Computed values

PBE run on Cd2SnO4 (Pbam) finished: heat of formation = -1.30 eV/atom
SevenNet-l3i5 (machine-learned potential) run on InTlSSe (R3m, #160) finished: heat of formation = -0.52 eV/atom
SCAN run on PtW₃ (P2/m, #10) (remark: doubtful: it includes the strain energy of another functional's geometry) finished: heat of formation = 0.07 eV/atom
PBEsol run on Bi₃AlSc₂ (P-6m2, #187) finished: heat of formation = -0.33 eV/atom
SevenNet-l3i5 (machine-learned potential) run on L12 InAg₃ (Pm-3m, #221) finished: heat of formation = -0.05 eV/atom
PBEsol run on Cr3MnS4 (P2/m) (remark: not the ground state) finished: heat of formation = -0.53 eV/atom
AM05 run on Cu6GaBi (Pmm2) (remark: doubtful: it includes the strain energy of another functional's geometry) finished: heat of formation = 0.09 eV/atom
BLYP run on VMgSrO₄ (I4mm, #107) (remark: doubtful: it includes the strain energy of another functional's geometry) finished: heat of formation = -2.71 eV/atom
r2SCAN run on rock-salt lanthanum monoselenide (Fm-3m, #225) finished: heat of formation = -2.27 eV/atom; vs observed: formation enthalpy = -398.5 kJ/mol (298 K)
PBE run on CuCs₃S (P6₃/mmc, #194) (remark: doubtful: it includes the strain energy of another functional's geometry) finished: heat of formation = -0.34 eV/atom
r2SCAN run on BiMg₂ (P6/mmm, #191) finished: heat of formation = 0.11 eV/atom
PET-MAD-S 1.6 (machine-learned potential) run on Ge₂Bi₂Te₅ (Cm, #8) finished: heat of formation = -0.11 eV/atom; vs observed: Ge2Bi2Te5 (P-3m1): formation enthalpy = -210 kJ/mol, or -0.2418 eV/atom (powder, 298 K, EMF of concentration cells)
PBEsol run on AlGaSb₂ (P3m1, #156) finished: heat of formation = -0.11 eV/atom
PBE+U run on Ga₂Ni₂Y₂O₉ (Pbam, #55) finished: heat of formation = -2.32 eV/atom
MACE-MPA-0 (machine-learned potential) run on T′-samarium cuprate (I4/mmm, #139) finished: heat of formation = -2.78 eV/atom
rev-vdW-DF2 run on In4Se3S (P-6m2) finished: heat of formation = -0.51 eV/atom
LDA run on W2MoGeSi5 (Cm) (remark: doubtful: it includes the strain energy of another functional's geometry) finished: heat of formation = -0.39 eV/atom
r2SCAN run on GaIn₄P₅ (R3m, #160) (remark: doubtful: it includes the strain energy of another functional's geometry) finished: heat of formation = -0.38 eV/atom
PBE run on TaHfC (R3m, #160) (remark: doubtful: it includes the strain energy of another functional's geometry) finished: heat of formation = -0.59 eV/atom
r2SCAN run on InBNP (P3m1) finished: heat of formation = -0.24 eV/atom
MS2 run on Au₃NaO₂ (P-3m1, #164) (remark: doubtful: it includes the strain energy of another functional's geometry) finished: heat of formation = -0.03 eV/atom
MACE-MPA-0+D3(BJ) (machine-learned potential) run on LaYAl2O6 (P4/mmm) finished: heat of formation = -3.52 eV/atom
r2SCAN run on TiHfN₂ (P4/nmm, #129) finished: heat of formation = -1.90 eV/atom
PBEsol run on ZnHgSTe (R3m, #160) finished: heat of formation = -0.26 eV/atom
r2SCAN run on ZnPbSTe (R3m, #160) finished: heat of formation = -0.48 eV/atom
PBEsol run on SiGe (I-4m2, #119) finished: heat of formation = 0.23 eV/atom
AM05 run on BaSrRu2O6 (Imm2) (remark: doubtful: it includes the strain energy of another functional's geometry) finished: heat of formation = -1.94 eV/atom
PET-OMat-S (machine-learned potential) run on BiCd₂AsTe₆ (P31m, #157) finished: heat of formation = -0.08 eV/atom
SevenNet-0 (machine-learned potential) run on Na5Pb2O6 (P-31m) finished: heat of formation = -1.18 eV/atom
SevenNet-l3i5 (machine-learned potential) run on Mn2SbP2 (P63/mmc) (remark: doubtful: it includes the strain energy of another functional's geometry) finished: heat of formation = -0.13 eV/atom
PBE run on CaSrHf2O6 (P4/mmm) finished: heat of formation = -3.29 eV/atom
PBEsol run on GaAu₂BSi₂ (P-6m2, #187) finished: heat of formation = 0.58 eV/atom